First-principles data

When rhombohedral Ag₂AuMg₄ (#166) is calculated with DFT (PBEsol), the density of states within about 0.2 eV of the Fermi energy is 0.272 states/eV per atom, the Hill shear modulus is 30.17 GPa, the Young's modulus E in the Hill approximation is 77.81 GPa, the C11 is 108.9 GPa, the C12 is 53.92 GPa and the C13 is 32.79 GPa.
When cubic Hf₄O (#221) is calculated with hybrid DFT (HSE06), the polycrystalline Poisson's ratio ν (Hill average) is 0.235, the longitudinal wave speed c_L in a polycrystal is 4.521 km/s, the S-wave velocity of the polycrystalline material is 2.661 km/s and the Debye temperature Θ_D from the average sound velocity is 332.9 K.
When hexagonal MoVS₂Se₂ (#187) is calculated with HISS, the net spin moment is 0.17 Bohr magnetons per atom.
When rhombohedral SrRb₂Se₂O₈ (#166) is calculated with DFT (PBEsol), the ε_∞ (isotropic average) is 2.863, the direction-averaged n(0) is 1.692 and the n_e − n_o is -0.029.
When InGaAl2N4 (C2/m) (at 7.5 GPa) is calculated with DD-RSH-CAM, the calculated E_g^dir is 4.172 eV.
We ran MS-PBEl on Nb3Au (P4/mmm) and found that its average volume per atom is 17.6 Å³ per atom. In the lab, Nb3Au (Pm-3n) shows a volume of 17.56 Å³/atom (diffraction).
We ran DFT (PBEsol) on cubic NiCa₂SbO₆ (#225) and found that its average volume per atom is 11.4 Å³ per atom.
We ran DFT (PBEsol) on tetragonal CuHf₃ (#123) (on the lattice of Hf3Pd) and found that its density of states within about 0.2 eV of the Fermi energy is 0.995 states/eV per atom, its ⟨v_F⟩ is 2.905 10⁵ m/s, its direction-averaged ω_p is 3.814 eV, its bare in-plane plasma frequency ω_p,ab is 4.140 eV, its unscreened plasma frequency along c is 3.062 eV and its directionally averaged resistivity–mean free path product is 11.88 10⁻¹⁶ Ω m².